First-principles data

According to r²SCAN, arsenic(III) oxide (As₂O₃) [I2₁3] has a magnetization M of 0.0 Bohr magnetons per atom. At the a learned potential, on a structure that the potential relaxed and DFT didn't level, Si₃O₄N₂H₂ [C2/c] shows a mean atomic volume of the structure optimised with a machine-learned potential and not with DFT of 11.03 Å^3/atom, an E_f (MLIP energy and geometry, not DFT-relaxed) of -2.065 eV/atom and an energy relative to competing phases from a machine-learning potential, on a geometry optimized with the potential but not with DFT of 19 meV/atom. At the r²SCAN level, IrFe [P6̄m2] shows a bulk modulus of 251 GPa. At the r²SCAN level, Y₃Gd₂CaNaO₅Br₂Cl₄ [Cm] shows a volume per atom of 22 Å^3/atom. At the r2SCAN+rVV10 level, Heusler MnRh₂Si shows a magnetization M of 1.2 Bohr magnetons per atom. According to PBEsol+DMFT at 600 K with J = 0.45 eV and a fixed double counting, Co3Ni [I4/mmm] (j: 0.45, double counting: fixed, bands: pbesol, kelvin: 600) has a smaller of the magnetic-ion shares of the valence and conduction band edge states in DMFT, taken as 0 when no gap exists or a wide band sets it of 0.00 %. At the r²SCAN level, aluminium phosphate (AlPO₄) [R3c] shows a shear modulus μ of 48 GPa and a Young's modulus of 126 GPa. In the lab, AlPO4 (berlinite, P3121) shows a shear modulus of 33 GPa (298 K, isotropic average, constant electric field). At the r2SCAN+U+rVV10 level, WV₂O₇ [P2₁] (remark: the magnetic order is undecided) shows a modulus of the electron spin polarization P(EF) of 100 %. At the r²SCAN level, Ti₂HfO₆ [R3̄m] shows a calculated Eg of 2.7 eV. At the r²SCAN level, Cr2ZnGe [C2/m] shows a magnetization M of 0.0 Bohr magnetons per atom. According to r²SCAN, the InZn₂AgS₄ (102) surface [I4̄2m] has an ionization potential (IP) of 5.9 eV. According to r2SCAN+rVV10, VRuO₅ [Pbcm] has a site magnetic moment (max.) of 0.99 μ_B, a magnetisation μ0M of 0.00 T and an energetic preference for ferromagnetism over the lowest-lying alternative ordering of -138 meV per magnetic atom. At the HSE06 level, Cu₂SiS₃ [Imm2] shows a calculated lowest direct bandgap of 1.18 eV. In experiments on Cu2SiS3 (Cc), the band gap is 2.56 eV (powder). According to r²SCAN, CuAcO₃ [Pm3̄m] has an energy required to liberate one O₂ molecule of 2.85 eV per molecule and a relative mass loss Δm/m0 for the first O₂ release step of 2.4 %. According to r²SCAN, ordered NbMoMn₄In₀.₅Al₀.₅Sn [P4/mmm] has a bulk modulus of 117 GPa. At the PBEsol level, Rh₄FeY₅H₃₀ [R3̄m] shows a volume per atom of 8 Å^3/atom. According to r²SCAN, Co₁₆Mn₈Si₇As [Fm3̄m] has a crystal density of 7.81 g/cm³, an energy above the lowest-energy combination of other phases of 5 meV/atom, an E_coh of 4.74 eV/atom and an electronic density of states at the Fermi level N(EF) of 0.25 per eV per atom. According to r²SCAN, Ir₂K₃O₆F₃ [R3̄c] has a formation energy per atom of -1.5 eV/atom. At the r²SCAN level, WIn₂O₃ [R3̄] shows a formation energy per atom of -1.5 eV/atom. At the r²SCAN level, Au₂Ta₂Ge [P1] shows a volume per atom of 17 Å^3/atom. At the HSEsol level, beta-NaFeO2-type magnesium tin nitride shows a calculated Eg of 2.3 eV. In experiments on MgSnN2 (alloy, Fm-3m), the band gap is 2.3 eV. According to r²SCAN, the Au₂V₅Nb (101) surface [P4̄m2] has a γ_surf of 2.4 J/m². According to r2SCAN+rVV10, HgCuPCl [C2/m] has a formation energy per atom of -0.2 eV/atom. At the r²SCAN level, Fe11CuAl22 [P4/mmm] shows a formation energy per atom of -0.3 eV/atom.